Task: estimate the SevenNet-0 (machine-learned potential) result for Mn4N (Pm-3m).
Answer: cell volume per atom 10.5 Å³ per atom
In the lab, Mn4N (Pm-3m) shows a volume of 11.57 Å³/atom (diffraction).

Q: What does SevenNet-l3i5+D3(BJ) (machine-learned potential) give for LuScH2Br4 (P-6m2)?
A: The cell volume per atom is 19.8 Å³ per atom.

Q: What does PET-OMAD-S (machine-learned potential) give for NbRuGe (P-6m2)?
A: The cell volume per atom is 15.1 Å³ per atom.

Q: What does PBEsol give for the Ta-Nb-Ni-Cu compound TaNb3Ni8Cu4 (No. 42) (10 GPa)?
A: The cell volume per atom is 11.7 Å³ per atom.

Q: What does r2SCAN give for orthorhombic perovskite yttrium scandate (-1% [001] uniaxial strain)?
A: The cell volume per atom is 12.3 Å³ per atom.

Q: What does PBEsol give for the Ti-Co-Rh compound Ti4CoRh (No. 123)?
A: The cell volume per atom is 14.3 Å³ per atom.

Task: estimate the r2SCAN result for cubic FeBaO3 (No. 221).
Answer: cell volume per atom 12.2 Å³ per atom
Experiment gives FeBaO3 (R3m) a volume of 13.08 Å³/atom (293 K, diffraction).

Task: estimate the PET-OMat-S (machine-learned potential) result for the Li-Ti-Rh-Pb compound LiTiRhPb (No. 216).
Answer: cell volume per atom 16.4 Å³ per atom

Q: What does SevenNet-l3i5+D3(BJ) (machine-learned potential) give for Cs3GaF6 (cesium gallium fluoride) (No. 139)?
A: The cell volume per atom is 21.7 Å³ per atom.
As measured, Cs3GaF6 (Fm-3m) has a volume of 21.08 Å³/atom (diffraction).

Q: What does PBEsol give for In3Ga2As5 (indium gallium arsenide) (No. 123)?
A: The cell volume per atom is 22.8 Å³ per atom.

Task: estimate the r2SCAN result for Cd2WMoN4 (cadmium tungsten molybdenum nitride) (No. 187).
Answer: cell volume per atom 11.4 Å³ per atom

Task: estimate the PBEsol result for Na2BaSrB2O6 (Cm) (-1% biaxial strain in the (100) plane).
Answer: cell volume per atom 12.6 Å³ per atom

Task: estimate the N12 result for the Co-Ga-Al compound Co3GaAl2 (No. 139) (I4/mmm ordering, 67% unlike pairs).
Answer: cell volume per atom 11.3 Å³ per atom

Q: What does PET-OMat-S (machine-learned potential) give for the Zr-Ga-Al compound Zr3Ga3Al2 (No. 47)?
A: The cell volume per atom is 18.5 Å³ per atom.

Q: What does r2SCAN give for Co4PtAl5 (P4/mmm)?
A: The cell volume per atom is 11.9 Å³ per atom.

Task: estimate the rev-vdW-DF2 result for SiSb4Te7 (P-3m1) (-2.4% biaxial strain in the (0001) plane).
Answer: cell volume per atom 30.5 Å³ per atom

Task: estimate the PBEsol result for Ta12RhAuSb2 (tantalum rhodium gold antimonide) (No. 25).
Answer: cell volume per atom 17.5 Å³ per atom

Task: estimate the SOGGA11 result for Zr2N2Te (No. 71).
Answer: cell volume per atom 19.4 Å³ per atom

Task: estimate the r2SCAN result for CaPbSn2Te4 (calcium lead tin telluride) (No. 65).
Answer: cell volume per atom 33.3 Å³ per atom

Task: estimate the PBEsol result for V5W3Pd4 (I4mm) (I4mm order with 33% unlike pairs).
Answer: cell volume per atom 14.3 Å³ per atom

Task: estimate the WC result for ZrNbPd2Si4 (zirconium niobium palladium silicide) (No. 6).
Answer: cell volume per atom 15.7 Å³ per atom

Task: estimate the AM05 result for AlB2-type chromium diboride (No. 191) (+2% (0001) biaxial strain).
Answer: cell volume per atom 7.4 Å³ per atom
Experiment gives unstrained CrB2 (P6/mmm) a volume of 7.82 Å³/atom (diffraction).

Q: What does WC give for the Hf-Zn-Al compound Hf5Zn4Al (No. 123)?
A: The cell volume per atom is 17.6 Å³ per atom.

Q: What does HSE06 give for CSi4 (No. 141)?
A: The cell volume per atom is 15.7 Å³ per atom.